First-principles data

formula; symmetry; measured; functional; result
weissbergite (S₂SbTl); -; a = 6.123, b = 6.293, c = 11.838 Å (on the paper's own axes); PBEsol; "cell parameter a 6.058 Å; unit cell dimension b 6.280 Å; unit-cell edge length c 11.689 Å; angle between the b and c axes 102.54 degrees; beta 96.73 degrees; angle between the a and b axes 104.95 degrees"
YTe3; Cmcm; -; r2SCAN+D3; "cell parameter a 4.265 Å; unit cell dimension b 25.720 Å; unit-cell edge length c 4.357 Å"
HLiO; P4/nmm, #129; a = 3.55, c = 4.35 Å (tetragonal); LDA; "cell parameter a 3.422 Å; unit-cell edge length c 4.067 Å"
gamma-CuI; F-43m; a = 6.051 Å (marshite, sphalerite type, 299 K, X-ray diffraction); OFR2; cell parameter a 5.947 Å
Ba₃ClInS₄; I4/mcm, #140; a = 8.361, c = 14.381 Å (296 K, diffraction); rev-vdW-DF2; "cell parameter a 8.324 Å; unit-cell edge length c 14.436 Å"
CuP₂; P2₁/c, #14; a = 5.8, b = 4.806, c = 7.526 Å (X-ray diffraction, on the paper's own axes); B3LYP; "cell parameter a 5.870 Å; unit cell dimension b 4.910 Å; unit-cell edge length c 7.712 Å; beta 111.79 degrees"
alpha-AsMn; P6₃/mmc, #194; a = 3.724, c = 5.706 Å (α, NiAs type); rVV10; "cell parameter a 3.701 Å; unit-cell edge length c 5.523 Å"
LaNi12B6; Cmc21; a = 9.598, b = 7.414, c = 11.075 Å (diffraction, on the paper's own axes); revPBE; "cell parameter a 9.671 Å; unit cell dimension b 7.461 Å; unit-cell edge length c 11.159 Å"
B₃Ba₆BiS₁₂; P2₁/c, #14; -; r²SCAN; "cell parameter a 12.995 Å; unit cell dimension b 21.236 Å; unit-cell edge length c 8.482 Å; beta 101.84 degrees"
O₃ScSm; Pnma, #62; a = 5.762, b = 7.967, c = 5.534 Å (diffraction, on the paper's own axes); vdW-DF2; "cell parameter a 5.898 Å; unit cell dimension b 8.140 Å; unit-cell edge length c 5.630 Å"
B₄Mn₃; Immm, #71; a = 2.96, b = 3.032, c = 12.86 Å (diffraction, on the paper's own axes); vdW-DF-cx; "cell parameter a 2.943 Å; unit cell dimension b 2.954 Å; unit-cell edge length c 12.603 Å"
Hf₂La₂O₇ pyrochlore; -; a = 10.773 Å (cubic pyrochlore, 300 K, powder XRD Rietveld); B3LYP; cell parameter a 10.861 Å
cubic Cl₃CsSn; -; a = 5.504 Å (diffraction); BEEF-vdW; cell parameter a 5.686 Å
Cs2Hg3I8; Cm; -; PBE+D3; "cell parameter a 7.367 Å; unit cell dimension b 21.931 Å; unit-cell edge length c 7.662 Å; beta 110.02 degrees"
B2 NiAl; Pm-3m; a = 2.88 Å; RPBE; cell parameter a 2.916 Å
alpha-Sm; -; a = 3.629, c = 26.2 Å (rhombohedral); revTPSS; "cell parameter a 3.603 Å; unit-cell edge length c 25.992 Å"